First-principles data

Cd on the Mg site in tetragonal CaMgLaAg (P4mm, tetragonal) (substitution level 1/8) was studied in PBEsol, where its substitution energy equals -0.5 eV.
stannite CCdTS was studied in PBEsol, where its calculated largest gap near E_F equals 0.389 eV. As measured, it has a band gap of 1.4 eV (tetragonal).
tetragonal V₄Cr₃Ir (P4/mmm, tetragonal) was studied in r2SCAN+SOC, where its average DOS within approximately ±0.4 eV of the Fermi level equals 0.566 states/eV per atom.
orthorhombic TaMoS₂Se₂ (Pmc2₁, orthorhombic) was studied in optB88-vdW (remark: doubtful: it includes the strain energy of another functional's geometry), where its heat of formation equals -1.0 eV atom⁻¹.
A neutral Hf vacancy defect (9-fold site) in orthorhombic Hf₂TaMoSi₂ (Pmn2₁, orthorhombic) (pure-element reservoirs, 24-atom supercell) was studied in r2SCAN, where its formation energy E_f equals 5.1 eV.
Within BLYP, the (100) surface of IrPd2Zn5 (I4/mmm) (5.8 Å film) (remark: doubtful) is found to have an average DOS within approximately ±0.2 eV of the Fermi level of 0.321 states/eV per atom.
Within r2SCAN, W on the Mo site in rhombohedral MoNi₂Si₃ (R3m, rhombohedral) (substitution level 1/4) is found to have an average DOS within approximately ±0.4 eV of the Fermi level of 0.394 states/eV per atom.
Within TPSS, P on the O site in wurtzite beryllia (P6₃mc, hexagonal) (6.25% P substitution) is found to have a calculated largest gap near E_F of 3.901 eV and a calculated E_LUMO − E_HOMO of 0.750 eV. As measured, undoped BeO (P63mc) has a band gap of 10.6 eV.
P substituting for C (site 1 of 8) in Zr3NbSi4C8 (Pm) (1 in 16) was studied in SevenNet-0 (machine-learned potential), where its substitution energy equals 0.4 eV.
orthorhombic CdZn₂STe₂ (Imm2, orthorhombic) was studied in r2SCAN+SOC (remark: doubtful: it includes the strain energy of another functional's geometry), where its heat of formation equals -0.6 eV atom⁻¹.
Within rev-vdW-DF2, Mo substituting for Si in FeSi-type RuSi (P213) (1 in 16) is found to have a calculated E_LUMO − E_HOMO of 0.000 eV.
Br on the Se site (6-fold site) in rhombohedral Sb₁₀Se₃ (R3̄m, rhombohedral) (substitution level 1/12) was studied in r2SCAN+rVV10 (remark: doubtful: it includes the strain energy of another functional's geometry), where its substitution energy equals 0.2 eV.
Ag substituting for Ta in TaPd2 (Immm) (1 in 9) was studied in r2SCAN, where its average DOS within approximately ±0.4 eV of the Fermi level equals 0.546 states/eV per atom.
A neutral Al vacancy defect (site 2 of 2) in orthorhombic Al₂AsSb (Pmc2₁, orthorhombic) (64-atom supercell) was studied in PBEsol, where its avg. 1NN radial relaxation around the defect (+ outward, − inward) equals -0.355 angstrom and its largest displacement of a host atom equals 0.500 angstrom.
Cu substituting for Au in SrAu3Ag2 (P6/mmm) (1 in 18) was studied in r2SCAN, where its cell parameter a equals 5.657 angstrom, its lattice constant c equals 4.589 angstrom, its average nearest-neighbor distance at the 8-coordinate dopant site equals 2.703 angstrom and its volume change per atom equals -0.869 %.
Within HSE06, rhombohedral V₇Zn (R3̄m, rhombohedral) is found to have an average DOS within approximately ±0.4 eV of the Fermi level of 0.786 states/eV per atom.
the (100) tetragonal CaZn₂Al₂ surface (I4/mmm, tetragonal) (d_slab = 4.1 Å) was studied in HSE06, where its calculated energy gap equals 0.0 eV.
hexagonal EuAu₅ (P6/mmm, hexagonal) was studied in PBEsol, where its average DOS within approximately ±0.4 eV of the Fermi level equals 1.550 states/eV per atom, its spin polarisation near the Fermi level equals 78.51 % and its largest local magnetic moment (spin contribution) equals 6.806 Bohr magnetons. When it is measured, the ordered moment is 7 μB (single crystal, for Eu, 2 K, saturation magnetisation).
B on the C site (site 2 of 5) in trigonal TiSi₃TaC₅ (P3m1, trigonal) (substitution level 1/20) was studied in HSE06, where its average DOS within approximately ±0.4 eV of the Fermi level equals 0.147 states/eV per atom.
Within r2SCAN+rVV10, Pd on the Pt site (site 3 of 3) in tetragonal Co₃Pt₅ (P4/mmm, tetragonal) (5% Pd substitution) is found to have an average DOS within approximately ±0.4 eV of the Fermi level of 0.783 states/eV per atom, a spin polarisation near the Fermi level of -50.92 %, a total spin moment m_s of the cell of 31.63 Bohr magnetons and a largest local magnetic moment (spin contribution) of 2.235 Bohr magnetons.
the (001) orthorhombic YScIr surface (Pnma, orthorhombic) (d_slab = 17.1 Å) was studied in HSE06, where its vacuum work function equals 3.0 eV.
the (010) monoclinic Mg₂Cd₂STe₃ surface (Cm, monoclinic) (d_slab = 4.4 Å) was studied in r2SCAN+D4, where its surface energy γ equals 0.4 J m-2.
Within PBEsol, the (101) tetragonal LaSc₅Zn₄ surface (P4/mmm, tetragonal) (d_slab = 9.8 Å) is found to have an average DOS within approximately ±0.2 eV of the Fermi level of 1.291 states/eV per atom.
The (100) surface of V3Mo8 (C2/m) (4.7 Å film) was studied in LDA, where its vacuum work function equals 4.5 eV.